DFT results

DSH gives digallium pentatelluride (Ga2Te5) (space group I4/m, tetragonal) (+1% uniaxial strain along [100]) a theoretical E_g^dir of 1.811 eV. In experiments on Ga2Te5 (I4/m), the smallest direct gap is 1.36 eV (film, optical absorption corrected for scattering). DFT (PBEsol) gives Na2CoF2Cl2 (space group C2/m, monoclinic) (spins up-down-up-down) a largest local spin magnetic moment μ_spin of 2.546 μB. r2SCAN+D3(BJ) predicts that C6H18B3Cl6N3Ge3 (space group R3c) (on the lattice of C6H18B3Cl6N3Si3) has a K_0 of 13 GPa. HSE06+D3(BJ) predicts that PdNb2Se6 (space group C2/m, monoclinic) (-1% biaxial strain in the (100) plane) has a DOS within ~0.2 eV of E_F of 0.118 states/eV per atom. DFT (r2SCAN) gives Na2CuF4 (space group P21/c, monoclinic) (+1.2% biaxial strain in the (010) plane) a V/N of 12.0 A^3/atom. In the lab, unstrained Na2CuF4 (P21/c) shows a volume of 12.26 Å³/atom (diffraction). DFT (r2SCAN) gives Ti3In (space group Cmcm, orthorhombic) a ΔH_f of -0.19 eV per atom. DFT (r2SCAN) predicts that Mo3RuCN (space group Imm2, orthorhombic) (+0.5% uniaxial strain along [100]) has a V/N of 12.0 A^3/atom. hybrid DFT (HSE06) gives NiRuCu3 (space group Imm2, orthorhombic) a theoretical band gap E_g of 0.00 eV. r2SCAN+rVV10 gives C16H11ClO (space group P1, triclinic) (+2.25% uniaxial strain along [010], other dimensions held) a direction-averaged hole mass m_h (harmonic mean) of 2.750 m0, an E_strain of 0.293 meV per atom and a tension-positive uniaxial stress of 0.414 GPa. rev-vdW-DF2 predicts that GaAlNBi (space group Pmn21, orthorhombic) (+3.6% biaxial strain in the (010) plane) (remark: doubtful) has an E_strain of 21.37 meV per atom. LAK gives Mg3V2Se8 (space group R-3m) an electron effective mass of 1.02 m0. HLE17 predicts that Na3NO3Se (space group R3c, rhombohedral) (on the lattice of Ag3NO3Se) (remark: doubtful) has a direction-averaged hole mass m_h (harmonic mean) of 8.747 m0. DFT (PBEsol) predicts that ordered Mg0.5Cd0.25Zn0.25S (space group Cm, monoclinic) has a V/N of 22.1 A^3/atom. OFR2 predicts that famatinite-type Cu3SbSe4 has a DOS within ~0.2 eV of E_F of 0.323 states/eV per atom. PET-OMAD-S (machine-learned potential) predicts that Ti8LiPdZn2 (space group I4/mmm) has a K_0 of 107 GPa. GFN1-xTB (tight binding) predicts that B7N3P3As (space group Imm2, orthorhombic) (+2.4% uniaxial strain along [001]) has a theoretical E_g^dir of 2.470 eV.